Computed values

We ran r2SCAN+D3(BJ) on C2H7N3O2 (space group P-1, No. 2) and found that its effective mass of electrons is 3.23 m0. We ran MACE-MPA-0 (machine-learned potential) on Sn4Pb (space group P-3m1, No. 164) and found that its Hill-averaged shear modulus GH is 6.20 GPa, its Young's modulus E in the Hill approximation is 17.73 GPa, its c11 is 53.32 GPa, its c12 is 39.77 GPa, its c13 is 33.71 GPa and its c33 is 63.70 GPa. We ran r2SCANh on Al7PAs2Sb4 (space group R3m) and found that its calculated minimum direct energy gap is 1.216 eV. When ScNi7O12 (space group Im-3) is calculated with N12, the DOS within ~0.4 eV of EF is 0.664 states/eV per atom and the maximum site-projected spin moment is 0.002 μB. We ran WC on Tl2MnSiTe4 (space group I-42m, No. 121) and found that its maximum site-projected spin moment is 4.095 μB. We ran DFT-LDA on ZrRh2Ga (space group Fm-3m) (remark: doubtful: it includes the strain energy of another functional's geometry) and found that its E_f is -0.87 eV per atom. We ran MACE-MPA-0+D3(BJ) (machine-learned potential) on Sc4As2Se3 (space group C2/m) and found that its cell volume per atom is 21.7 Å³/atom. When HfGeO4 (space group Cmmm) is calculated with GGA-PBEsol, the harmonic average of the effective mass of holes over crystal directions is 1.649 m0, the Hill-averaged shear modulus GH is 115.8 GPa, the Young's modulus E in the Hill approximation is 297.1 GPa, the Voigt-Reuss-Hill Poisson ratio ν_VRH is 0.283 and the polycrystalline longitudinal sound velocity is 6.921 km s⁻¹. We ran GGA-PBEsol on Zr2Ni12Si7 (space group P-3, No. 147) (-1.2% biaxial strain in the (11-20) plane) and found that its DOS within ~0.4 eV of EF is 0.517 states/eV per atom, its E_strain is 3.265 meV per atom and its mean biaxial stress (tension positive) is -3.535 GPa. When Ga6AsP5 (space group C222, No. 21) is calculated with r²SCAN (remark: doubtful), the effective mass of electrons is 0.42 m0. When TaNb2Cr2N5 (space group Imm2, No. 44) (at 15 GPa) is calculated with HLE17, the magnetization M is 0.62 μB/atom. When infinite-layer LaNiO2 is calculated with GGA-PBEsol (remark: doubtful), the maximum site-projected spin moment is 0.119 μB. We ran SevenNet-l3i5 (machine-learned potential) on Cu2CdSnSeS3 (space group P1, No. 1) and found that its lowest zone-centre optic mode frequency (negative when imaginary) is 55.36 cm⁻¹. When GaSeF (space group C2/m, No. 12) is calculated with SCAN+rVV10, the cell volume per atom is 19.0 Å³/atom. When Co4CuNiAl2 (space group Cmmm) is calculated with PET-OMat-S (machine-learned potential), the cell volume per atom is 11.5 Å³/atom. We ran GGA-PBEsol on Fe2NiB (space group Pnma, No. 62) (+4.5% shear strain between [001] and [100]) and found that its mean nearest-neighbour distance is 2.027 Å, its minimum first-shell coordination distance d_min of B is 1.980 Å and its maximum first-shell B–neighbour separation r_max is 2.229 Å. We ran r²SCAN on MgHf2Ni4Al (space group P-3m1, No. 164) and found that its DOS within ~0.2 eV of EF is 0.597 states/eV per atom. We ran GGA-PBEsol on ZrTaNb (space group P3m1, No. 156) (-1.2% biaxial strain in the (0001) plane) and found that its cell volume per atom is 18.6 Å³/atom. We ran B1WC on cesium hexafluorohafnate (space group Fm-3m, No. 225) and found that its calculated minimum direct energy gap is 9.285 eV. When RbPrSe2 (space group R-3m, No. 166) is calculated with HSE, the maximum site-projected spin moment is 1.989 μB. We ran r²SCAN on V2WRe2 (space group R-3m) and found that its E_f is -0.28 eV per atom. When Os4FeGa5 (space group P4/mmm) is calculated with r²SCAN, the DOS within ~0.2 eV of EF is 0.674 states/eV per atom, the degree of spin polarisation around EF is -18.12 % and the maximum site-projected spin moment is 2.167 μB. We ran r²SCAN on ordered Cd0.5Hg0.5Se (space group P4/mmm, No. 123) (at 0.5 GPa) and found that its cell volume per atom is 23.3 Å³/atom. When HgZn6Se7 (space group R3m) is calculated with Stillinger-Weber (force field), the lowest zone-centre optic mode frequency (negative when imaginary) is 26.37 cm⁻¹. When ordered Ga0.875Al0.125P0.5Sb0.5 (space group R3m, No. 160) is calculated with SevenNet-l3i5 (machine-learned potential), the lowest zone-centre optic mode frequency (negative when imaginary) is 26.60 cm⁻¹. When Lu2Si2O7 (C2/m) is measured, the volume is 12.51 Å³/atom (293 K, diffraction). We ran MACE-MPA-0 (machine-learned potential) on thortveitite-type lutetium pyrosilicate and found that its cell volume per atom is 12.7 Å³/atom. When Rb2CdGeSe4 (space group I-4, No. 82) (+3% shear strain between [100] and [001]) is calculated with SOGGA11, the effective mass of electrons is 0.71 m0. When C20H16Br2 (space group P-1, No. 2) (+1.5% biaxial strain in the (001) plane) is calculated with HSE06+D3, the calculated minimum direct energy gap is 4.394 eV, the E_strain is -0.035 meV per atom and the mean biaxial stress (tension positive) is 0.214 GPa. When Y3Ni2Ag3 (space group P-62m, No. 189) is calculated with r²SCAN, the cell volume per atom is 20.3 Å³/atom. We ran r²SCAN on AlGaNb2O8 (space group Cm) (remark: doubtful) and found that its effective mass of electrons is 1.47 m0. When Sc2O2Se (space group Immm, No. 71) is calculated with MACE-MPA-0 (machine-learned potential), the cell volume per atom is 17.0 Å³/atom. When ordered Mn3Al0.5Ga0.5 (space group P-4m2, No. 115) (on the lattice of V6AlGa) is calculated with r²SCAN, the DOS within ~0.4 eV of EF is 0.718 states/eV per atom, the degree of spin polarisation around EF is -37.04 % and the maximum site-projected spin moment is 3.450 μB.